Au<sub>2</sub>In (P6<sub>3</sub>/mmc, no. 194)
functional: AM05
D(E) averaged from about 0.2 eV below to about 0.2 eV above E<sub>F</sub>: 0.248 states/eV per atom

Pd<sub>5</sub>GaAs (P4/mmm, no. 123), +1% uniaxial strain along [110], other dimensions held
functional: GGA-PBEsol
D(E) averaged from about 0.2 eV below to about 0.2 eV above E<sub>F</sub>: 0.129 states/eV per atom
strain energy E<sub>s</sub>: 1.293 meV atom⁻¹
uniaxial tensile stress (negative in compression): 2.763 GPa

IrPt2NiSi4 (Pm)
functional: GGA-PBEsol
D(E) averaged from about 0.2 eV below to about 0.2 eV above E<sub>F</sub>: 0.247 states/eV per atom

Ti<sub>2</sub>NbN<sub>3</sub> (Immm, no. 71)
functional: SCAN
D(E) averaged from about 0.2 eV below to about 0.2 eV above E<sub>F</sub>: 0.422 states/eV per atom

HgZrO<sub>2</sub>Se (P4/mmm, no. 123)
functional: GGA-PBE
D(E) averaged from about 0.2 eV below to about 0.2 eV above E<sub>F</sub>: 0.310 states/eV per atom

ZnSiSb<sub>2</sub> (P4/mmm, no. 123), on the lattice of ZnSiBi2
functional: vdW-DF
D(E) averaged from about 0.2 eV below to about 0.2 eV above E<sub>F</sub>: 0.495 states/eV per atom

TaNb<sub>2</sub>C<sub>3</sub> (P-3m1, no. 164), -0.8% biaxial strain in the (0001) plane
functional: GGA-PBE
D(E) averaged from about 0.2 eV below to about 0.2 eV above E<sub>F</sub>: 0.334 states/eV per atom
strain energy E<sub>s</sub>: 3.129 meV atom⁻¹
avg. in-plane stress (+ = tension): -5.006 GPa

AuTe2Cl (Cmcm, No. 63), 2 GPa
functional: GGA-PBEsol
remark: doubtful
D(E) averaged from about 0.2 eV below to about 0.2 eV above E<sub>F</sub>: 0.086 states/eV per atom

cubic chromium mononitride
functional: WC
remark: not the ground state
D(E) averaged from about 0.2 eV below to about 0.2 eV above E<sub>F</sub>: 1.148 states/eV per atom
average electron speed at the Fermi level: 2.527 10⁵ m/s
spin polarization around the Fermi energy: 54.32 %
largest atomic spin magnetic moment: 1.700 μ_B
lab value: ordered moment = 2.4 μB (for Cr, in the orthorhombic phase below the Néel point, by neutron diffraction)

Mn<sub>5</sub>FeSn<sub>2</sub> (Amm2, no. 38)
functional: AM05
D(E) averaged from about 0.2 eV below to about 0.2 eV above E<sub>F</sub>: 0.880 states/eV per atom
spin polarization around the Fermi energy: 27.43 %
largest atomic spin magnetic moment: 1.719 μ_B

CsCl-type TiRh
functional: GGA-PBEsol
D(E) averaged from about 0.2 eV below to about 0.2 eV above E<sub>F</sub>: 1.430 states/eV per atom
energy per atom referenced to the P-6m2 structure: -267.0 meV atom⁻¹

La2Ni2I (P-6m2), -0.75% biaxial strain in the (11-20) plane
functional: GGA-PBE
D(E) averaged from about 0.2 eV below to about 0.2 eV above E<sub>F</sub>: 0.971 states/eV per atom
strain energy E<sub>s</sub>: 0.638 meV atom⁻¹
avg. in-plane stress (+ = tension): -0.524 GPa

Fe<sub>2</sub>CoNi (P4/mmm, no. 123), +2% biaxial strain in the (001) plane, other dimensions held
functional: GGA-PBEsol
D(E) averaged from about 0.2 eV below to about 0.2 eV above E<sub>F</sub>: 1.189 states/eV per atom
average electron speed at the Fermi level: 2.478 10⁵ m/s
spin polarization around the Fermi energy: -74.92 %
largest atomic spin magnetic moment: 2.715 μ_B
strain energy E<sub>s</sub>: 11.43 meV atom⁻¹
avg. in-plane stress (+ = tension): 8.149 GPa

Si<sub>5</sub>Ge<sub>3</sub>Sn<sub>2</sub> (R3m, no. 160), +1.5% biaxial strain in the (0001) plane
functional: GGA-PBE
D(E) averaged from about 0.2 eV below to about 0.2 eV above E<sub>F</sub>: 0.052 states/eV per atom
strain energy E<sub>s</sub>: 4.451 meV atom⁻¹
avg. in-plane stress (+ = tension): 2.039 GPa

NbMoS<sub>4</sub> (P-6m2, no. 187), +1.5% biaxial strain in the (0001) plane
functional: GGA-PBE
D(E) averaged from about 0.2 eV below to about 0.2 eV above E<sub>F</sub>: 0.441 states/eV per atom

HgSnSeTe (P-6m2, no. 187)
functional: SCAN
D(E) averaged from about 0.2 eV below to about 0.2 eV above E<sub>F</sub>: 0.299 states/eV per atom

TiZrSe2Te2 (Pm)
functional: optB88-vdW
remark: doubtful
D(E) averaged from about 0.2 eV below to about 0.2 eV above E<sub>F</sub>: 0.258 states/eV per atom

LiNb<sub>2</sub>O<sub>5</sub> (Cmmm, no. 65), +0.75% uniaxial strain along [010]
functional: GGA-PBEsol
D(E) averaged from about 0.2 eV below to about 0.2 eV above E<sub>F</sub>: 0.205 states/eV per atom
strain energy E<sub>s</sub>: 0.560 meV atom⁻¹
uniaxial tensile stress (negative in compression): 1.958 GPa

MoReSe4 (P-6m2)
functional: PBE+rVV10L
D(E) averaged from about 0.2 eV below to about 0.2 eV above E<sub>F</sub>: 0.545 states/eV per atom

L10 NiFe (P4/mmm, no. 123)
functional: GGA-PBEsol
D(E) averaged from about 0.2 eV below to about 0.2 eV above E<sub>F</sub>: 0.636 states/eV per atom
average electron speed at the Fermi level: 4.565 10⁵ m/s
spin polarization around the Fermi energy: -31.71 %
shear modulus (VRH average): 101.3 GPa
Young's modulus (Voigt–Reuss–Hill average): 260.9 GPa
elastic modulus C<sub>11</sub>: 385.8 GPa

W4PCl (P4mm)
functional: r2SCAN+rVV10
D(E) averaged from about 0.2 eV below to about 0.2 eV above E<sub>F</sub>: 0.660 states/eV per atom

Ti<sub>4</sub>C<sub>3</sub>N (Pm-3m, no. 221), +3% uniaxial strain along [001], other dimensions held
functional: PBE+D2
D(E) averaged from about 0.2 eV below to about 0.2 eV above E<sub>F</sub>: 0.231 states/eV per atom
strain energy E<sub>s</sub>: 13.27 meV atom⁻¹
uniaxial tensile stress (negative in compression): 13.78 GPa

CuSbCl2I2 (P3m1), at 3 GPa
functional: LDA
D(E) averaged from about 0.2 eV below to about 0.2 eV above E<sub>F</sub>: 0.526 states/eV per atom

CaMnSe3 (I4/m)
functional: GGA-PBE
remark: not the ground state
D(E) averaged from about 0.2 eV below to about 0.2 eV above E<sub>F</sub>: 0.327 states/eV per atom
largest atomic spin magnetic moment: 3.037 μ_B

Cr<sub>3</sub>Si (trichromium silicide) (Pm-3n, no. 223)
functional: LAK
D(E) averaged from about 0.2 eV below to about 0.2 eV above E<sub>F</sub>: 0.624 states/eV per atom

MoFeAl (I4mm)
functional: GGA-PBEsol
D(E) averaged from about 0.2 eV below to about 0.2 eV above E<sub>F</sub>: 0.734 states/eV per atom
average electron speed at the Fermi level: 2.906 10⁵ m/s

CuZn<sub>4</sub> (C2/m, no. 12)
functional: AM05
D(E) averaged from about 0.2 eV below to about 0.2 eV above E<sub>F</sub>: 0.174 states/eV per atom

CaIn<sub>2</sub>Al<sub>2</sub> (Imm2, no. 44)
functional: GGA-PBE
D(E) averaged from about 0.2 eV below to about 0.2 eV above E<sub>F</sub>: 0.302 states/eV per atom

Au<sub>4</sub>PO<sub>4</sub>I (C2/m, no. 12)
functional: GGA-PBE
D(E) averaged from about 0.2 eV below to about 0.2 eV above E<sub>F</sub>: 0.495 states/eV per atom

HfTa<sub>2</sub>C<sub>3</sub> (P-3m1, no. 164), -2.4% biaxial strain in the (0001) plane
functional: GGA-PBE
D(E) averaged from about 0.2 eV below to about 0.2 eV above E<sub>F</sub>: 0.282 states/eV per atom
strain energy E<sub>s</sub>: 27.07 meV atom⁻¹
avg. in-plane stress (+ = tension): -15.38 GPa

L12 LaPd<sub>3</sub> (Pm-3m, no. 221)
functional: GGA-PBE
D(E) averaged from about 0.2 eV below to about 0.2 eV above E<sub>F</sub>: 0.247 states/eV per atom
average electron speed at the Fermi level: 7.408 10⁵ m/s
intraband plasma frequency ω<sub>p</sub> (isotropic average): 4.458 eV
(ρλ)_avg over directions: 19.10 10⁻¹⁶ Ω m²

Cr<sub>2</sub>NbMoN<sub>4</sub> (P3m1, no. 156)
functional: rSCAN
D(E) averaged from about 0.2 eV below to about 0.2 eV above E<sub>F</sub>: 0.493 states/eV per atom